First-principles data

compound, space group, case, functional, remark, result, experiment
ε-Ti2N, P42/mnm, "(001) surface, 7.5 Å film", DFT (PBEsol), -, work function 3.2 eV, -
trigonal ordered AlSe0.5S0.5, No. 164, "freestanding sheet, 3 layers thick", PBEsol+D3, doubtful, ionization potential 5.6 eV, -
(110)-oriented tetragonal ordered In0.5Al0.5N surface, No. 122, 8.3 Å thick film, PW91, -, calculated smallest direct gap 1.027 eV, "In0.5Al0.5N (alloy, wurtzite, P63mc): optical gap 2.56 eV (film, sputtered on sapphire, degenerate n-type 10^20-10^21 cm-3, Burstein-Moss shifted)"
monoclinic SnHfSe4, No. 12, -, PBE+D3(BJ), -, volume 25 Å³/atom, -
B2 TiRu, -, -, DFT (PBE), -, volume 15 Å³/atom, volume 14.47 Å³/atom (diffraction)
(110)-oriented modified-fluorite RuO2 surface, -, 6.8 Å thick film, DFT (PBEsol), -, density of states within about 0.2 eV of the Fermi level 0.613 states/eV per atom, -
ordered Sb2S1.5Te1.5, -, "neutral Sb vacancy (next to 1 S and 5 Te) in a sheet, 20-atom supercell", DFT (PBEsol), doubtful, work function 5.7 eV, -
(11-20)-oriented trigonal AlIn2Sb3 surface, No. 156, 6.8 Å thick film, PET-OMat-S (machine-learned potential), -, surface energy 0.4 J/m2, -
ZrTa4C5, R-3m, "Hf substituting for Zr, 1 in 4", r2SCAN meta-GGA, -, lattice constant a 3.187 Å; lattice constant c 39.05 Å; mean distance from the doped site to its 6 nearest neighbours 2.298 Å; change in volume per atom -0.237 %, -
(10-10)-oriented hexagonal AgYMg surface, No. 189, 19.6 Å thick film, r2SCAN meta-GGA, -, density of states within about 0.2 eV of the Fermi level 0.880 states/eV per atom, -
rhombohedral Sc2O3, No. 167, -, HSE06 hybrid DFT, -, calculated band gap 6.0 eV, "Sc2O3 (cubic, Ia-3): band gap 6.0 eV"
hexagonal Co6TiSi5Ge, No. 187, -, DFT (PBEsol), -, density of states within about 0.4 eV of the Fermi level 0.652 states/eV per atom; energy of mixing from TiCo6Ge6 and TiCo6Si6 in the P6/mmm structure 10.66 meV/atom, -
(110)-oriented zinc-blende CdTe surface, No. 216, 11.7 Å thick film, PW91, doubtful: it includes the strain energy of another functional's geometry, surface energy 0.2 J/m2, -
SnSiO4, P-421m, "N substituting for O (4-fold site), 12.5% N", PBE+D3, -, net spin moment of the cell 0.999 μB; largest spin moment on one atom 0.256 μB, -
Ag5Pb2O6, P-31m, -, rev-vdW-DF2, -, density of states within about 0.4 eV of the Fermi level 0.109 states/eV per atom, -
monoclinic ordered Ga0.6Al0.4As0.4P0.6, No. 8, -, DFT (PBE), doubtful: the cell isn't fully relaxed, formation energy -0.5 eV/atom, -